{"compound": "ScGe2SbSe5", "space_group": "P3m1", "method": "HSE12s", "computed band gap [eV]": 0.00}
{"compound": "Y2InBiO7", "space_group": "Ama2", "method": "r2SCAN", "average distance from In to its 7 nearest neighbors [Å]": 2.289}
{"compound": "Au3InSb2", "space_group": "I4/mmm", "system": "strained +1.8% in shear between [100] and [001]", "method": "rev-vdW-DF2", "N(E) within ~0.2 eV of EF [states/eV per atom]": 0.464, "total energy per atom referenced to zero strain [meV atom⁻¹]": 0.070, "stress in shear [GPa]": 0.066}
{"compound": "SrZn2P", "space_group": "I-4m2", "method": "PET-OMat-S (machine-learned potential)", "V/N [A^3/atom]": 22.5}
{"compound": "Mg2Zn3S5", "space_group": "Imm2", "method": "PBEsol", "computed smallest valence-to-conduction band gap at the same k-point [eV]": 2.432}
{"compound": "Ba2SiO4 (barium orthosilicate)", "space_group": "Fddd", "method": "PBEsol", "V/N [A^3/atom]": 17.1, "measured": "Ba2SiO4 (Pnma): volume 15.84 Å³/atom (diffraction)"}
{"compound": "Li2CdSnBr6", "space_group": "R3", "system": "+0.75% biaxial strain in the (10-10) plane", "method": "M06-SX", "computed band gap [eV]": 3.63}
{"compound": "CaV2O6 (calcium metavanadate)", "space_group": "C2/m", "method": "GW (G₀W₀@r2SCAN)", "computed smallest valence-to-conduction band gap at the same k-point [eV]": 5.196}
{"compound": "ScZnAlO4", "space_group": "R3m", "system": "+2.4% uniaxial strain along [0001]", "method": "rVV10", "V/N [A^3/atom]": 11.3}
{"compound": "Au2CuAl", "space_group": "Cmmm", "system": "cell parameters taken from Pd2CuAl", "method": "r2SCAN-L", "N(E) within ~0.2 eV of EF [states/eV per atom]": 0.248, "mean Fermi speed [10⁵ m/s]": 11.10}
{"compound": "MgPt5As", "space_group": "P4/mmm", "method": "r2SCAN", "remark": "without LO-TO splitting", "highest-frequency Γ mode without LO–TO splitting [cm-1]": 269}
{"compound": "Mg3NbIr4", "space_group": "P4/mmm", "method": "PBEsol", "N(E) within ~0.2 eV of EF [states/eV per atom]": 0.223, "Voigt–Reuss–Hill shear modulus [GPa]": 95.92, "aggregate Young's modulus Y (VRH) [GPa]": 245.8, "elastic constant C11 [GPa]": 338.2, "elastic constant C12 [GPa]": 92.69, "elastic constant C13 [GPa]": 141.2}
{"compound": "Ge2BiGaTe5", "space_group": "Cm", "system": "cell parameters taken from Ge2BiSbTe5", "method": "B1WC", "computed band gap [eV]": 0.83}
{"compound": "YCo2Zn", "space_group": "R3m", "method": "PBEsol+SOC", "N(E) within ~0.2 eV of EF [states/eV per atom]": 1.031, "highest spin moment of any atom [μB]": 1.212, "maximum absolute m_orb over all atomic sites [μB]": 0.064}
{"compound": "rock-salt zirconium monoxide", "space_group": "Fm-3m", "method": "r2SCAN", "V/N [A^3/atom]": 12.0, "measured": "volume 12.33 Å³/atom (diffraction)"}
{"compound": "W3VN4", "space_group": "P3m1", "method": "r2SCAN", "N(E) within ~0.2 eV of EF [states/eV per atom]": 0.609, "spin polarization near the Fermi level [%]": 27.32, "highest spin moment of any atom [μB]": 0.881}
{"compound": "alpha-NaFeO2-type SrHfN2", "method": "LDA", "remark": "doubtful: the gap is so narrow that the bands may be crossed or inverted", "computed band gap [eV]": 0.06}
{"compound": "Hf2ZrS6", "space_group": "P-31m", "method": "LDA", "remark": "doubtful: it includes the strain energy of another functional's geometry", "excess enthalpy over a mechanical mixture of P-3m1 HfS2 and P-3m1 ZrS2 [meV atom⁻¹]": 0.359}
{"compound": "NiAlSb", "space_group": "F-43m", "method": "HSE06", "V/N [A^3/atom]": 17.1}
{"compound": "LiIr", "space_group": "P-6m2", "method": "PBEsol", "electron-phonon resistivity at 300 K [μΩ cm]": 9.1}
{"compound": "KAg3Se2", "space_group": "P-3m1", "method": "MGGAC", "hole eff. mass (directional harmonic avg.) [m₀]": 0.605}
{"compound": "PtAl7", "space_group": "C2/m", "method": "TM", "N(E) within ~0.2 eV of EF [states/eV per atom]": 0.334}
{"compound": "Ta3Ni", "space_group": "Pm-3n", "method": "SevenNet-l3i5 (machine-learned potential)", "heat of formation [eV/atom]": -0.02}
{"compound": "RbCu3Se2", "space_group": "P-3m1", "method": "PET-OMAD-S (machine-learned potential)", "bulk modulus [GPa]": 18}